First-principles data

Formula & Space group & lab value & Functional & Volume [A^3/atom] \\
\hline
cerium copper silicide CeCuSi & P6$_{3}$/mmc & volume 20.44 Å³/atom (diffraction) & r²SCAN & 20.5 \\
Ta6NiRh & Pm-3 & - & r²SCAN & 16.6 \\
lithium manganese telluride Li$_{2}$MnTe$_{2}$ & R3m & - & r²SCAN & 27.1 \\
HfNi6Si4 & P-6m2 & - & r²SCAN & 11.9 \\